DFT results

PBEsol gives ordered Mg₀.₅Zn₀.₅Te in R3m (uniaxial [112̄0] strain of -0.5%) a mean atomic volume of 31 Å3/atom.

PBEsol predicts that ordered Hf₁.₅Ti₁.₅C₂ in P3m1 has a formation energy per atom of -0.8 eV atom⁻¹.

PBE predicts that Cu₇Al₂Ga₂ in P6̄m2 (uniaxial [11̄00] strain of +2%) has an avg. transverse strain ε_T of -0.556 %.

PBEsol predicts that cadmium ferrite (CdFe₂O₄) in I4₁/amd has an a-axis lattice constant of 6.025 Å, a lattice constant c of 8.932 Å, a volumetric mass density of 5.902 g/cm³, a mean nearest-neighbour (NN) spacing of 2.016 Å, a shortest center-to-vertex distance in the Fe coordination polyhedron of 1.993 Å and a longest Fe–neighbour distance in the first coordination sphere of 2.067 Å. When CdFe2O4 (spinel, Fd-3m) is measured, the density is 5.76 g/cm³ (X-ray density).

PET-OMAD-S (machine-learned potential) gives stumpflite (PtSb) ((112̄0) plane strained biaxially by -2%) a lowest Γ-point phonon frequency excluding acoustic modes (imaginary reported as negative) of 40.33 1/cm.

rigid-ion Morse (force field) gives scandium aluminate (ScAlO₃) in C2/m ((001) plane strained biaxially by +1.6%) a mean atomic volume of 11 Å3/atom. In experiments on unstrained ScAlO3 (Pnma), the volume is 9.30 Å³/atom (283 K, diffraction).

r²SCAN predicts that Sc2InAl3N6 in Cm (-1.5% biaxial strain in the (001) plane) has a hole effective mass m_h* harmonically averaged over directions of 0.847 m0, a strain energy E_s of 6.535 meV per atom and a mean in-plane stress σ_∥ (positive = tensile) of -6.725 GPa.

r²SCAN gives iron vanadate-II (under +1.5% shear between [001] and [010]) (remark: not the ground state) a mean nearest-neighbour (NN) spacing of 1.755 Å, a shortest center-to-vertex distance in the V coordination polyhedron of 1.668 Å and a longest V–neighbour distance in the first coordination sphere of 1.778 Å.

r²SCAN gives BST50 (BaSrTi₂O₆) in P4/mmm a mean atomic volume of 12 Å3/atom.

PBE predicts that Sc₂InBN₄ in R3̄m has a hole effective mass m_h* harmonically averaged over directions of 0.710 m0.

rev-vdW-DF2 predicts that SrZrN2 in R-3m has a mean atomic volume of 15 Å3/atom.

HSE06@PBE gives HAlO2 in Cmc21 (+1.6% biaxial strain in the (010) plane) a calculated minimum direct energy gap of 7.128 eV.

PBEsol predicts that Ba3HfTi2O9 in Pmm2 (+0.8% uniaxial strain along [010]) has a calculated bandgap energy of 2.1 eV.

PBE+D3(BJ) gives Ga₂Al₂P₃As in Pm ((100) plane strained biaxially by +2.4%) a hole effective mass m_h* harmonically averaged over directions of 0.252 m0, a strain energy E_s of 13.43 meV per atom and a mean in-plane stress σ_∥ (positive = tensile) of 4.117 GPa.

GFN1-xTB (tight binding) predicts that InGa₂P₃ in P3m1 has a lowest Γ-point phonon frequency excluding acoustic modes (imaginary reported as negative) of 50.61 1/cm.

AM05 predicts that rock-salt zirconium carbide in Fm3̄m has a density of states within about 0.2 eV of the Fermi energy of 0.154 states/eV per atom, a ⟨v_F⟩ of 5.583 10⁵ m/s, a polycrystalline shear modulus in the Voigt-Reuss-Hill approximation of 171.3 GPa, a Hill-averaged Young's modulus of 413.9 GPa, an elastic stiffness coefficient c11 of 500.6 GPa and an elastic stiffness coefficient c12 of 104.4 GPa. Experimentally, it has a shear modulus of 170 GPa (cubic, 293 K, polycrystal average from single-crystal data), a Young's modulus of 414 GPa (cubic), a C11 of 472 GPa (rock salt, single crystal) and a C12 of 98.7 GPa (single crystal, 298 K, carbon-deficient, ZrC0.89 to ZrC0.94).